First-principles data

Task: estimate the DD-r2SCANH result for trigonal SrPbZn2O2S2 (P3m1, trigonal).
Answer: threshold energy for strong absorption (10 per micrometer) 4.423 eV, reflectance (589 nm) 15.94 %, optical constant n at 589 nm 2.329, extinction coefficient k at 589 nm 0.000, optical constant n at 193 nm 2.662 and extinction coefficient k at 193 nm 1.022

Task: estimate the hybrid DFT (HSE06) result for SrMgSi (Pnma) (+1% uniaxial strain along [100]).
Answer: cell volume per atom 25.4 A^3/atom

Q: What does AM05 give for orthorhombic ZrCuAl (Imma, orthorhombic)?
A: The density of states N(E) averaged over approximately E_F ± 0.2 eV is 1.140 states/eV per atom.

Task: estimate the DFT (r2SCAN) result for tetragonal InAl4As4Sb (I-4m2, tetragonal) (on the lattice of GaAl4As4Sb).
Answer: bulk modulus B 81 GPa

Task: estimate the DFT-PBEsol result for monoclinic Sr3CaZn4O8 (Pm, monoclinic).
Answer: ΔH_f -2.19 eV/atom

Task: estimate the DFT-PBEsol result for tetragonal NbMn4Mo5 (P4/mmm, tetragonal).
Answer: transverse elastic wave velocity in the polycrystal 2.618 km s⁻¹ and θ_D from the mean sound velocity 366.7 K

Q: What does DFT (r2SCAN) give for orthorhombic Pb2SnS3 (Amm2, orthorhombic)?
A: The theoretical smallest valence-to-conduction band gap at the same k-point is 0.979 eV.

Task: estimate the hybrid DFT (HSE06) result for orthorhombic La2Ag3Au (Pmm2, orthorhombic).
Answer: theoretical bandgap 0.00 eV

Q: What does DFT-PBEsol give for orthorhombic Mg2C3 (Pnnm, orthorhombic) (+1% biaxial strain in the (001) plane)?
A: The average electron effective mass is 0.45 m_e.

Task: estimate the hybrid DFT (HSE06) result for tetragonal CsRb2MnO4 (I-4, tetragonal).
Answer: magnetic moment 0.25 Bohr magnetons per atom

Q: What does MACE-MPA-0 (machine-learned potential) give for orthorhombic Ti5C4N (Immm, orthorhombic)?
A: The min. optical phonon freq. at Γ (imag. as negative) is 188.5 cm-1.

Task: estimate the hybrid DFT (HSE06) result for Mn6ZnSn (P-6m2) (remark: not the ground state).
Answer: magnetic moment 2.59 Bohr magnetons per atom

Task: estimate the DFT (LDA) result for monoclinic Sb2OS2 (C2/m, monoclinic) (remark: doubtful: it includes the strain energy of another functional's geometry).
Answer: ΔH_f -0.82 eV/atom

Experimentally, WO3 (P21/c) has a volume of 13.22 Å³/atom (diffraction).
Task: estimate the MACE-MPA-0 (machine-learned potential) result for beta-WO3 (Pbcn, orthorhombic).
Answer: cell volume per atom 14.4 A^3/atom

Q: What does rMS-RPBEl give for tetragonal HfZrZn2Ga4 (I4/mmm, tetragonal) (-0.5% biaxial strain in the (110) plane)?
A: The density of states N(E) averaged over approximately E_F ± 0.2 eV is 0.263 states/eV per atom.

Q: What does DFT (r2SCAN) give for Mn6FeGaO2 (Fm-3m)?
A: The density of states N(E) averaged over approximately E_F ± 0.2 eV is 0.445 states/eV per atom, the DOS spin polarization near E_F is -43.55 %, the arithmetic mean of the Voigt and Reuss shear moduli is 56.84 GPa, the polycrystalline Young's modulus (Hill) is 135.2 GPa, the elastic constant C11 is 131.2 GPa and the elastic constant C12 is 43.14 GPa.

Task: estimate the SCAN result for tetragonal W3CoNi4 (P4/mmm, tetragonal) (on the lattice of Fe3CoNi4).
Answer: density of states N(E) averaged over approximately E_F ± 0.2 eV 0.751 states/eV per atom, DOS spin polarization near E_F -24.55 % and largest local spin magnetic moment μ_spin 1.736 μ_B

Q: What does r2SCAN+rVV10 give for alpha-MoO3 (Pnma) (+1.6% biaxial strain in the (010) plane)?
A: The strain energy per atom is 1.559 meV/atom and the mean in-plane stress σ_∥ (positive = tensile) is 1.648 GPa.

Q: What does MACE-MPA-0 (machine-learned potential) give for orthorhombic V4Cu (Fmmm, orthorhombic) (at 12 GPa)?
A: The arithmetic mean of the Voigt and Reuss shear moduli is 55.83 GPa, the polycrystalline Young's modulus (Hill) is 154.9 GPa, the Poisson's ratio ν_H in the Hill approximation is 0.387, the polycrystalline longitudinal elastic wave velocity v_l is 6.500 km s⁻¹, the transverse elastic wave velocity in the polycrystal is 2.788 km s⁻¹ and the θ_D from the mean sound velocity is 405.7 K.

Task: estimate the r2SCAN+D3(BJ) result for As4Se2S3 (C2/c) (-3.6% uniaxial strain along [100], other dimensions held).
Answer: threshold energy for strong absorption (10 per micrometer) 1.789 eV, reflectance (589 nm) 37.06 %, optical constant n at 589 nm 3.874, optical constant n at 193 nm 1.953 and extinction coefficient k at 193 nm 1.831

Task: estimate the r2SCAN+rVV10 result for orthorhombic Nb4Ru4CN3 (Amm2, orthorhombic).
Answer: density of states N(E) averaged over approximately E_F ± 0.4 eV 0.589 states/eV per atom and energy relative to the I4mm ordering -4.563 meV/atom

Q: What does evGW@r2SCAN give for orthorhombic Cs2Ag2HfS4 (C222, orthorhombic) (on the lattice of Cs2Na2HfS4)?
A: The theoretical bandgap is 3.58 eV.

Task: estimate the DFT (r2SCAN) result for rhombohedral Mg2In3GaO8 (R-3m, rhombohedral).
Answer: crystal density 5.737 g/cm^3, average nearest-neighbor distance 2.042 Å, a-axis length 6.257 Å, length of lattice vector c 15.13 Å and average distance from the In site to its 6 nearest neighbors 2.171 Å

Q: What does hybrid DFT (HSE06) give for orthorhombic Ba2HfSTe2Se (Immm, orthorhombic) (+1.6% biaxial strain in the (010) plane, other dimensions held)?
A: The theoretical bandgap is 0.91 eV.